crystal	symmetry	case	theory	calculated band gap [eV]	observed
wurtzite AlN	P63mc	-	MS2	4.41	band gap = 6.1 eV
Sn2S3Se	Cm, #8	-	HSE06@PBE	1.79	-
LiInO2 (lithium indium oxide)	R-3m, #166	(11-20)-oriented surface, 9.5 Å thin film	PBE0@PBE	3.86	bulk LiInO2 (tetragonal, I41/amd): band gap = 4.0 eV (powder, UV-vis diffuse reflectance)
WTe2 (tungsten ditelluride)	R3m, #160	-	PBE0@PBE	1.89	WTe2 (1T', 6-layer polytype): band gap = 0.06 eV (quantum spin Hall monolayer on bilayer graphene/6H-SiC, ARPES)
TiGe	P63/mmc	(0001) surface, 7.6 Å film	DFT-PBE	0.18	-
C	Ia-3	(001) surface, 6.7 Å film, hydrogen-capped	rSCAN	2.98	bulk C (phase not stated): band gap = 5.5 eV (indirect)
InSe (indium monoselenide)	R3m, #160	-	HSE06@PBE	0.90	band gap = 1.29 eV (γ)
SnP	I4mm	(100) surface, 11.6 Å film	PW91	0.00	-
B1 scandium nitride	-	(001)-oriented surface, 4.5 Å thin film	revPBE	0.53	bulk ScN (Fm-3m): band gap = 0.9 eV
ZnSe (zinc selenide)	-	(10-10)-oriented slab, thickness ≈ 14 Å	HSE06@PBE	2.66	-
VSnO4	Cmmm, #65	(100)-oriented surface, 9.7 Å thin film	vdW-DF-C09	0.00	-
HfZrGe2O8	I-4, #82	-	DFT-PBE	4.15	-
BaSrBiCl	P4/mmm, #123	(110)-oriented surface, 9.9 Å thin film	PBE+D3(BJ)	0.49	-
SrF2	-	(111) film, about 10 Å thick, with Cl for the outermost F	DFT-HSE06	6.92	-
BNbO4	I41/amd	(110) surface, 6.7 Å film	PBE0@PBE	5.40	-
Mg2PBr	R3m, #160	(11-20)-oriented surface, 12.7 Å thin film	PBE0@PBE	2.39	-